Simulation summary

| crystal | symmetry | case | method | remark | result | measured |
|---|---|---|---|---|---|---|
| Sn2Mg2As3P | C2 | electron self-trapping | r²SCAN+rVV10 | no self-trapped carrier was found | E_trap 0.00 eV | - |
| α-alumina | - | As at the O position (AsO), under the most favorable growth conditions for the defect | r²SCAN with HSE06 band edges | further charges may be stable | energy of formation for net charge +2 with the electron chemical potential at the VBM 1.05 eV; energy of formation for net charge +1 with the electron chemical potential at the VBM 4.22 eV; energy of formation for net charge 0 with the electron chemical potential at the VBM 8.00 eV; energy of formation for net charge -1 with the electron chemical potential at the VBM 12.84 eV | - |
| ZrNiGa | P-62m | (10-10) surface, ending in Ga over Ni | r²SCAN | - | vacuum work function 4.74 eV | - |
| CaSc2TiO6 | R3 | F on O's site, site 9b at 0.08 0.71 0.28 | HSE06 | further charges may be stable | (+/0) charge transition level above the VBM 4.15 eV; donor ionization energy (+/0) 1.05 eV | - |
| (010) perovskite strontium stannate surface | Pnma | terminated by SrO over O, from the bulk band edges | HSE06 | - | ionisation energy 5.16 eV | SrSnO3 (Pnma): ionisation energy 7.923 eV (film, 11 nm, in situ UPS) |
| InLaSrO4 | Pca2_1 | N at the O position (NO), 4a site at (0.03, 0.95, 0.69) | HSE06 | further charges may be stable | (3+/0) charge transition level above the VBM 1.12 eV; (3+/0) charge transition level below the CBM 3.18 eV; acceptor ionization energy (0/-) 1.77 eV; (0/-) charge transition level below the CBM 2.54 eV | - |
| gallium phosphide | - | Ar_i diffusion, neutral charge state | r²SCAN | - | energy barrier for migration in three dimensions 0.86 eV | - |
| quadruple perovskite Fe4Cu3SrO12 | Im-3 | - | r²SCAN+U | - | computed band-gap energy 0.00 eV | - |
| (001) V2Gd2O7 surface | C2 | terminated by O over V, from the bulk band edges | HSE06 | - | ionisation energy 7.80 eV | - |
| MgxCa1−xCN2 (x = 0.733) | R-3m | random-alloy phase | r²SCAN | - | cell volume per atom 11.7 Å³ per atom | - |
| ordered Bi2Se1.5S1.5 | Pmc2_1 | F at the Se position (FSe), Wyckoff site 2a, (x, y, z) = (0, 0.05, 0.71), atomic chemical potentials minimizing the defect formation energy | r²SCAN+rVV10 with HSE06 band edges | further charges may be stable | energy of formation for net charge +1 with the electron chemical potential at the VBM -0.63 eV; energy of formation for net charge -1 with the electron chemical potential at the VBM 2.59 eV | - |
| Cu2CdGeTeSe3 | Cm | N on Se's site, site 2a at 0.89 0 0.75, in the growth that favours it most | r²SCAN+rVV10 with HSE06 band edges | - | energy of formation for net charge 0 with the electron chemical potential at the VBM 2.83 eV; energy of formation for net charge -1 with the electron chemical potential at the VBM 2.87 eV | - |
| (100) Al4BaO7 surface | Pmn2_1 | terminated by half a plane of BaO over Al, from the bulk band edges | HSE06 | - | ionisation energy 6.83 eV | - |
| diamond (carbon) | - | Mg-C pair (Mg_C–C_i) | r²SCAN | Mg_C–C_i(+1) has rearranged away from the named sites; Mg_C–C_i(0) has rearranged away from the named sites | metastable (+/0) charge transition level above the VBM 2.54 eV | - |
| C14 Cr2Ta | - | isolated Bi impurity | r²SCAN | it replaces Cr | solution energy E_sol at solute saturation 2.18 eV; misfit volume ΔV 10.6 Å³ per solute atom | - |
| (110) ordered HgTe0.75Se0.25 surface | Pmn2_1 | terminated by HgSe over HgTe | r²SCAN+rVV10 | - | surface energy σ 0.23 J/m² | - |
| (10-10) FeMg2BaH8 surface | P-3m1 | terminated by MgH2 over 2 H | r²SCAN | - | surface energy σ 0.51 J/m² | - |
| Pr5Si2O8(SeO3)3F | P-1 | Pr vacancy, site 2i at 0.35 0.47 0.26, in the growth that favours it most | r²SCAN with HSE06 band edges | further charges may be stable | energy of formation for net charge +3 with the electron chemical potential at the VBM 4.11 eV; energy of formation for net charge +2 with the electron chemical potential at the VBM 4.41 eV; energy of formation for net charge +1 with the electron chemical potential at the VBM 4.54 eV; energy of formation for net charge -1 with the electron chemical potential at the VBM 6.42 eV; energy of formation for net charge -2 with the electron chemical potential at the VBM 7.89 eV; energy of formation for net charge -3 with the electron chemical potential at the VBM 10.12 eV | - |
| (001) IrMg2Sr surface | Cmcm | terminated by Mg over SrIr | r²SCAN | - | shift of the outer Mg atoms toward the vacuum, relative to the slab midplane -0.08 Å | - |
| SbTeBr | P3m1 | - | r²SCAN+rVV10 | - | convex hull distance ΔE_hull 0.0 meV per atom; cohesive energy (E_coh) 2.65 eV/atom; volumetric mass density 5.50 g cm⁻³; DFT+SOC formation energy -0.383 eV/atom | - |
| Ge1−xSnx (x = 0.367) | Fd-3m | random-alloy phase | r²SCAN | - | cell volume per atom 27.1 Å³ per atom | - |
| BaMn2O9P2 | C2 | - | r²SCAN+U | - | cell volume per atom 13.3 Å³ per atom | - |
| (111) β-Mn-type Al2Mo3C surface | - | terminated by Mo3C over Al | r²SCAN | - | vacuum work function 3.71 eV | - |
| pyrite-type MgTe2 | Pa-3 | (210) surface, ending in half a plane of Mg over Te, from the bulk band edges | HSE06 | - | conduction band minimum below the vacuum level 3.81 eV | - |